With PBEsol, we obtain for CdGa<sub>2</sub>S<sub>4</sub> (Fd-3m, #227) (uniaxially strained by +2.4% along [001], zero transverse strain) (remark: doubtful) a reciprocal of the direction-averaged inverse hole effective mass of 0.683 mₑ. Experiment gives unstrained CdGa2S4 (I-4) a hole mass of 0.59 m_e (single crystal, 10 K, analysis of measured exciton spectra).

Calculations on cubic CaHfO<sub>3</sub> (pressure: 12 GPa) with PBEsol (remark: doubtful) yield a reciprocal of the direction-averaged inverse hole effective mass of 1.176 mₑ.

Calculations on BaMgSe<sub>2</sub> (R-3m, #166) with PBE+D4 yield a reciprocal of the direction-averaged inverse hole effective mass of 0.345 mₑ.

Calculations on K<sub>2</sub>Cd<sub>2</sub>Cl<sub>3</sub>I<sub>3</sub> (P-4m2, #115) with PBE (remark: doubtful) yield a reciprocal of the direction-averaged inverse hole effective mass of 5.186 mₑ.

With SCAN, we obtain for ZnIn<sub>2</sub>Se<sub>4</sub> (Aem2, #39) ((001)-plane biaxial strain: +1.2%) a reciprocal of the direction-averaged inverse hole effective mass of 0.383 mₑ.

Calculations on SiPCl (P1) (+0.8% uniaxial strain along [001]) with GLLB-SC yield a reciprocal of the direction-averaged inverse hole effective mass of 0.522 mₑ.

Calculations on ScIn2GaN4 (P3m1) (-2.4% biaxial strain in the (0001) plane) with GLLB-SC yield a reciprocal of the direction-averaged inverse hole effective mass of 0.708 mₑ.

Calculations on NaP<sub>2</sub>BiSe<sub>6</sub> (P2<sub>1</sub>, #4) with PBE yield a reciprocal of the direction-averaged inverse hole effective mass of 1.294 mₑ.